rhombohedral CuAlP2Se6 (R3, no. 146)
functional: Boltzmann equation in r²SCAN+rVV10
Wigner coherence term as a fraction of the total lattice thermal conductivity at 300 K (r2SCAN, Boltzmann transport): 4.46 %
max/min LTC anisotropy at 300 K (DFT-r2SCAN + BTE): 3.99
vdW-corrected r2SCAN phonon thermal conductivity κph in the direction of poorest heat conduction at 300 K: 0.69 W/(m K)
mean relative phonon linewidth at 300 K (dispersion-corrected r2SCAN): 2.5 %
r2SCAN BTE lattice thermal conductivity at 300 K, averaged over x, y and z: 2.06 W/(m K)

orthorhombic InV2O5 (Cmcm, no. 63)
functional: Boltzmann equation in r²SCAN
Wigner coherence term as a fraction of the total lattice thermal conductivity at 300 K (r2SCAN, Boltzmann transport): 10.82 %
mean relative phonon linewidth at 300 K (BTE, r2SCAN): 3.53 %

orthorhombic Ca2GeO4 (Pnma, no. 62)
functional: Boltzmann equation in r²SCAN
Wigner coherence term as a fraction of the total lattice thermal conductivity at 300 K (r2SCAN, Boltzmann transport): 5.51 %
max/min LTC anisotropy at 300 K (DFT-r2SCAN + BTE): 1.52
lowest directional κL at 300 K (r2SCAN, phonon BTE): 5.31 W/(m K)
mean relative phonon linewidth at 300 K (BTE, r2SCAN): 1.57 %
lattice thermal conductivity (κxx + κyy + κzz)/3 at 300 K in r2SCAN: 7.09 W/(m K)
experiment: Ca2GeO4 (cunyite, Pnma): thermal conductivity 0.03 W/(cm K) (298 K, Cr4+-doped laser crystal)

cubic Hf3SiO8 (P-43m, no. 215)
functional: Boltzmann equation in r²SCAN
Wigner coherence term as a fraction of the total lattice thermal conductivity at 300 K (r2SCAN, Boltzmann transport): 6.22 %
max/min LTC anisotropy at 300 K (DFT-r2SCAN + BTE): 1.00
lowest directional κL at 300 K (r2SCAN, phonon BTE): 6.52 W/(m K)
mean relative phonon linewidth at 300 K (BTE, r2SCAN): 1.93 %
r2SCAN BTE lattice thermal conductivity at 300 K, averaged over x, y and z: 6.52 W/(m K)
average lattice thermal conductivity at 300 K for a grain size of 20 nm (r2SCAN): 3.29 W/(m K)

tetragonal AgPd3S4 (P4_2/m, no. 84)
functional: Boltzmann equation in r²SCAN+rVV10
Wigner coherence term as a fraction of the total lattice thermal conductivity at 300 K (r2SCAN, Boltzmann transport): 1.52 %
mean relative phonon linewidth at 300 K (BTE, r2SCAN): 0.60 %

rhombohedral Sr3Sc(BO3)3 (R-3, no. 148)
functional: Boltzmann equation in r²SCAN
Wigner coherence term as a fraction of the total lattice thermal conductivity at 300 K (r2SCAN, Boltzmann transport): 22.73 %
max/min LTC anisotropy at 300 K (DFT-r2SCAN + BTE): 1.31
lowest directional κL at 300 K (r2SCAN, phonon BTE): 1.78 W/(m K)
mean relative phonon linewidth at 300 K (BTE, r2SCAN): 2.60 %
lattice thermal conductivity (κxx + κyy + κzz)/3 at 300 K in r2SCAN: 1.97 W/(m K)

cubic RuTeSe (P2_13, no. 198)
functional: Boltzmann equation in r²SCAN+rVV10
Wigner coherence term as a fraction of the total lattice thermal conductivity at 300 K (r2SCAN, Boltzmann transport): 1.02 %
max/min LTC anisotropy at 300 K (DFT-r2SCAN + BTE): 1.00
lowest directional κL at 300 K (r2SCAN, phonon BTE): 16.89 W/(m K)
mean relative phonon linewidth at 300 K (BTE, r2SCAN): 0.20 %
r²SCAN+rVV10 κl,avg at T = 300 K: 16.89 W/(m K)

trigonal Nd2GeI2 (P-3m1, no. 164)
functional: Boltzmann equation in r²SCAN+rVV10
Wigner coherence term as a fraction of the total lattice thermal conductivity at 300 K (r2SCAN, Boltzmann transport): 0.88 %
max/min LTC anisotropy at 300 K (DFT-r2SCAN + BTE): 7.61
lowest directional κL at 300 K (r2SCAN, phonon BTE): 0.88 W/(m K)
mean relative phonon linewidth at 300 K (BTE, r2SCAN): 0.79 %
r²SCAN+rVV10 κl,avg at T = 300 K: 4.78 W/(m K)

chalcopyrite BeGeAs2
functional: Boltzmann equation in r²SCAN+rVV10
Wigner coherence term as a fraction of the total lattice thermal conductivity at 300 K (r2SCAN, Boltzmann transport): 0.29 %
max/min LTC anisotropy at 300 K (DFT-r2SCAN + BTE): 1.04
lowest directional κL at 300 K (r2SCAN, phonon BTE): 45.80 W/(m K)
mean relative phonon linewidth at 300 K (BTE, r2SCAN): 0.25 %
r2SCAN BTE lattice thermal conductivity at 300 K, averaged over x, y and z: 47.05 W/(m K)
average κ_lat (r2SCAN+vdW, 300 K, grain size 20 nm): 5.763 W/(m K)

orthorhombic In4Se3 (Pnnm, no. 58)
functional: Boltzmann equation in r²SCAN
Wigner coherence term as a fraction of the total lattice thermal conductivity at 300 K (r2SCAN, Boltzmann transport): 17.00 %
κph anisotropy (most conductive over least conductive direction) at T = 300 K in r2SCAN: 2.57
r2SCAN phonon thermal conductivity κph in the direction of poorest heat conduction at 300 K: 0.42 W/(m K)
mean phonon Γ/ω (r2SCAN, 300 K): 4.0 %
r2SCAN BTE lattice thermal conductivity at 300 K, averaged over x, y and z: 0.71 W/(m K)
experiment: thermal conductivity 0.84 W/(m K) (polycrystal, 323 K, less the electrons' part, laser flash)

α-quartz-type GaAsO4
functional: Boltzmann equation in r²SCAN
Wigner coherence term as a fraction of the total lattice thermal conductivity at 300 K (r2SCAN, Boltzmann transport): 8.29 %
max/min LTC anisotropy at 300 K (DFT-r2SCAN + BTE): 1.75
r2SCAN phonon thermal conductivity κph in the direction of poorest heat conduction at 300 K: 3.30 W/(m K)
mean relative phonon linewidth at 300 K (BTE, r2SCAN): 2.18 %
r2SCAN BTE lattice thermal conductivity at 300 K, averaged over x, y and z: 4.13 W/(m K)

orthorhombic MgCd2Se3 (Imm2, no. 44)
functional: Boltzmann equation in r²SCAN+rVV10
Wigner coherence term as a fraction of the total lattice thermal conductivity at 300 K (r2SCAN, Boltzmann transport): 1.63 %
max/min LTC anisotropy at 300 K (DFT-r2SCAN + BTE): 1.35
vdW-corrected r2SCAN phonon thermal conductivity κph in the direction of poorest heat conduction at 300 K: 4.18 W/(m K)
mean relative phonon linewidth at 300 K (BTE, r2SCAN): 1.76 %
r2SCAN BTE lattice thermal conductivity at 300 K, averaged over x, y and z: 4.94 W/(m K)

orthorhombic LiInS2 (Pna2_1, no. 33)
functional: Boltzmann equation in r²SCAN+rVV10
Wigner coherence term as a fraction of the total lattice thermal conductivity at 300 K (r2SCAN, Boltzmann transport): 2.00 %
max/min LTC anisotropy at 300 K (DFT-r2SCAN + BTE): 1.23
lowest directional κL at 300 K (r2SCAN, phonon BTE): 5.92 W/(m K)
mean relative phonon linewidth at 300 K (BTE, r2SCAN): 1.20 %
r2SCAN BTE lattice thermal conductivity at 300 K, averaged over x, y and z: 6.44 W/(m K)
experiment: thermal conductivity 0.076 W/(cm K), or 7.6 W/(m K)

skippenite (Bi2TeSe2)
functional: Boltzmann equation in r²SCAN+rVV10
Wigner coherence term as a fraction of the total lattice thermal conductivity at 300 K (r2SCAN, Boltzmann transport): 7.05 %
max/min LTC anisotropy at 300 K (DFT-r2SCAN + BTE): 2.76
vdW-corrected r2SCAN phonon thermal conductivity κph in the direction of poorest heat conduction at 300 K: 0.79 W/(m K)
mean relative phonon linewidth at 300 K (dispersion-corrected r2SCAN): 3.4 %
r2SCAN BTE lattice thermal conductivity at 300 K, averaged over x, y and z: 1.71 W/(m K)
experiment: thermal conductivity 1.45 W/(m K) (n-type)

double perovskite La2MgTiO6
functional: Boltzmann equation in r²SCAN
Wigner coherence term as a fraction of the total lattice thermal conductivity at 300 K (r2SCAN, Boltzmann transport): 12.55 %
max/min LTC anisotropy at 300 K (DFT-r2SCAN + BTE): 1.26
lowest directional κL at 300 K (r2SCAN, phonon BTE): 3.84 W/(m K)
mean relative phonon linewidth at 300 K (BTE, r2SCAN): 2.98 %
lattice thermal conductivity (κxx + κyy + κzz)/3 at 300 K in r2SCAN: 4.31 W/(m K)

orthorhombic Nd3GaO6 (Cmc2_1, no. 36)
functional: Boltzmann equation in r²SCAN
Wigner coherence term as a fraction of the total lattice thermal conductivity at 300 K (r2SCAN, Boltzmann transport): 7.52 %
max/min LTC anisotropy at 300 K (DFT-r2SCAN + BTE): 1.55
lowest directional κL at 300 K (r2SCAN, phonon BTE): 3.77 W/(m K)
mean relative phonon linewidth at 300 K (BTE, r2SCAN): 2.11 %
lattice thermal conductivity (κxx + κyy + κzz)/3 at 300 K in r2SCAN: 4.68 W/(m K)

monoclinic KTa3O8 (P2_1/c, no. 14)
functional: Boltzmann equation in r²SCAN
Wigner coherence term as a fraction of the total lattice thermal conductivity at 300 K (r2SCAN, Boltzmann transport): 27.21 %
max/min LTC anisotropy at 300 K (DFT-r2SCAN + BTE): 2.39
lowest directional κL at 300 K (r2SCAN, phonon BTE): 1.34 W/(m K)
mean relative phonon linewidth at 300 K (BTE, r2SCAN): 2.44 %
lattice thermal conductivity (κxx + κyy + κzz)/3 at 300 K in r2SCAN: 2.06 W/(m K)

tetragonal Al2SnTe (I-42d, no. 122)
functional: Boltzmann equation in r²SCAN
Wigner coherence term as a fraction of the total lattice thermal conductivity at 300 K (r2SCAN, Boltzmann transport): 0.78 %
max/min LTC anisotropy at 300 K (DFT-r2SCAN + BTE): 1.16
lowest directional κL at 300 K (r2SCAN, phonon BTE): 16.68 W/(m K)
mean relative phonon linewidth at 300 K (BTE, r2SCAN): 0.68 %
r2SCAN BTE lattice thermal conductivity at 300 K, averaged over x, y and z: 18.44 W/(m K)

rhombohedral TlSbO3 (R-3, no. 148)
functional: Boltzmann equation in r²SCAN+rVV10
Wigner coherence term as a fraction of the total lattice thermal conductivity at 300 K (r2SCAN, Boltzmann transport): 4.46 %
max/min LTC anisotropy at 300 K (DFT-r2SCAN + BTE): 6.21
lowest directional κL at 300 K (r2SCAN, phonon BTE): 0.76 W/(m K)
mean relative phonon linewidth at 300 K (BTE, r2SCAN): 1.50 %
directionally averaged κL at 300 K (r2SCAN, with vdW corrections for layers and chains): 3.41 W/(m K)

Cu2Ga2Se3S (C2)
functional: Boltzmann equation in r²SCAN
Wigner coherence term as a fraction of the total lattice thermal conductivity at 300 K (r2SCAN, Boltzmann transport): 1.40 %
max/min LTC anisotropy at 300 K (DFT-r2SCAN + BTE): 1.11
lowest directional κL at 300 K (r2SCAN, phonon BTE): 6.77 W/(m K)
mean relative phonon linewidth at 300 K (BTE, r2SCAN): 2.11 %
r2SCAN BTE lattice thermal conductivity at 300 K, averaged over x, y and z: 7.05 W/(m K)

monoclinic HfO2
functional: Boltzmann equation in r²SCAN
Wigner coherence term as a fraction of the total lattice thermal conductivity at 300 K (r2SCAN, Boltzmann transport): 2.87 %
max/min LTC anisotropy at 300 K (DFT-r2SCAN + BTE): 1.34
lowest directional κL at 300 K (r2SCAN, phonon BTE): 10.30 W/(m K)
mean relative phonon linewidth at 300 K (BTE, r2SCAN): 1.39 %
lattice thermal conductivity (κxx + κyy + κzz)/3 at 300 K in r2SCAN: 12.34 W/(m K)
experiment: thermal conductivity 1.14 W/(m K) (monoclinic)

rhombohedral BiSbTe3 (R3m, no. 160)
functional: Boltzmann equation in r²SCAN+rVV10
Wigner coherence term as a fraction of the total lattice thermal conductivity at 300 K (r2SCAN, Boltzmann transport): 7.57 %
max/min LTC anisotropy at 300 K (DFT-r2SCAN + BTE): 2.96
lowest directional κL at 300 K (r2SCAN, phonon BTE): 0.62 W/(m K)
mean relative phonon linewidth at 300 K (BTE, r2SCAN): 2.78 %
r²SCAN+rVV10 κl,avg at T = 300 K: 1.44 W/(m K)
experiment: BiSbTe3 (R-3m): thermal conductivity 1 W/(m K) (lattice part, p-type)

monoclinic Ba8In8O19 (Cm, no. 8)
functional: Boltzmann equation in r²SCAN
Wigner coherence term as a fraction of the total lattice thermal conductivity at 300 K (r2SCAN, Boltzmann transport): 25.76 %
max/min LTC anisotropy at 300 K (DFT-r2SCAN + BTE): 1.28
lowest directional κL at 300 K (r2SCAN, phonon BTE): 1.69 W/(m K)
mean relative phonon linewidth at 300 K (BTE, r2SCAN): 4.06 %
lattice thermal conductivity (κxx + κyy + κzz)/3 at 300 K in r2SCAN: 1.9 W/(m K)

tetragonal Cs2MgSnTe4 (I-42m, no. 121)
functional: Boltzmann equation in r²SCAN
Wigner coherence term as a fraction of the total lattice thermal conductivity at 300 K (r2SCAN, Boltzmann transport): 7.40 %
max/min LTC anisotropy at 300 K (DFT-r2SCAN + BTE): 2.59
lowest directional κL at 300 K (r2SCAN, phonon BTE): 0.56 W/(m K)
mean relative phonon linewidth at 300 K (BTE, r2SCAN): 2.52 %
r2SCAN BTE lattice thermal conductivity at 300 K, averaged over x, y and z: 0.86 W/(m K)